ordered In0.25Ga0.25Al0.5N [I-4, no. 82], (001) plane strained biaxially by +3%, remaining dimensions unchanged
functional: HSE
theoretical band gap E$_{g}$: 2.88 eV

Zr$_{4}$PtCu [No. 97]
functional: MACE-MPA-0 (machine-learned potential)
lowest zone-center optical phonon frequency (negative if imaginary): 85.69 1/cm

CrIr$_{3}$ [No. 221], under uniaxial strain of +3% in the [111] direction
functional: GGA-PBEsol
lowest zone-center optical phonon frequency (negative if imaginary): 107.4 1/cm

L1₂-ordered Pt$_{3}$Ag
functional: BEEF-vdW
mean atomic volume: 16.4 A^3/atom
measured: volume = 14.83 Å³/atom (diffraction)

NaBa$_{2}$SbO [No. 123]
functional: HSE
mean atomic volume: 28.6 A^3/atom

W3Rh [Pm-3m], on the lattice of W3Ag
functional: r²SCAN
density of states within about 0.2 eV of the Fermi energy: 0.979 states/eV per atom
average electron speed at the Fermi level: 5.673 10⁵ m/s
orientationally averaged unscreened plasma frequency: 7.641 eV
ρ$_{0λ}$ averaged over transport directions: 5.217 10⁻¹⁶ Ω m²

RbKNaSb [No. 186]
functional: r²SCAN
hole effective mass (harmonic mean over directions): 0.775 m₀

Mg$_{2}$Nb$_{2}$S$_{7}$ [No. 12]
functional: r²SCAN
CBM effective mass: 0.53 m₀

IrRhPt10 [C2/m], +4.5% biaxial strain in the (001) plane, other dimensions held
functional: LDA
density of states within about 0.4 eV of the Fermi energy: 1.710 states/eV per atom

AlMo$_{5}$ [No. 65]
functional: EAM (force field)
lowest zone-center optical phonon frequency (negative if imaginary): 152.5 1/cm

IrPt$_{7}$ [No. 225]
functional: PET-MAD-S 1.6 (machine-learned potential)
formation energy: 0.04 eV per atom

SrLaPt2Ga2 [P-3m1]
functional: SOGGA
mean atomic volume: 22.5 A^3/atom

PtSnSeS2 [C2/m]
functional: AK13
hole effective mass (harmonic mean over directions): 1.218 m₀

CsAuC$_{2}$ [No. 131]
functional: r²SCAN
remark: doubtful: two programs disagree under PBEsol
lowest zone-center optical phonon frequency (negative if imaginary): 18.43 1/cm

TaNbMoP$_{3}$ [No. 8]
functional: GGA-PBEsol
B$_{0}$: 215 GPa

Y$_{2}$TiAlC [No. 123]
functional: GGA-PBEsol
B$_{0}$: 101 GPa

Pt$_{7}$Ni$_{2}$ [No. 162], under biaxial strain of +1.6% in the (11$\bar{2}$0) plane
functional: HSE
mean atomic volume: 14.9 A^3/atom

SrPdF$_{6}$ [No. 225], under biaxial strain of +3% in the (001) plane, other dimensions fixed
functional: PET-MAD-S 1.6 (machine-learned potential)
lowest zone-center optical phonon frequency (negative if imaginary): -67.68 1/cm

ZnCd$_{2}$Se$_{3}$ [No. 156]
functional: PET-OMat-S+D3(BJ) (machine-learned potential)
mean atomic volume: 26.6 A^3/atom

SrCr$_{2}$C$_{2}$ [No. 139], under biaxial strain of -1% in the (001) plane
functional: vdW-DF-cx
net magnetic moment μ: 0.16 μ_B/atom

Mo$_{4}$N$_{3}$ [No. 139]
functional: PET-OMat-S (machine-learned potential)
mean atomic volume: 11.0 A^3/atom

L12 Pd$_{3}$Pb
functional: GGA-PBEsol
B$_{0}$: 160 GPa

TiVSi [No. 129]
functional: AM05
density of states within about 0.2 eV of the Fermi energy: 0.514 states/eV per atom

IrRh$_{3}$ [No. 47]
functional: r²SCAN
formation energy: -0.01 eV per atom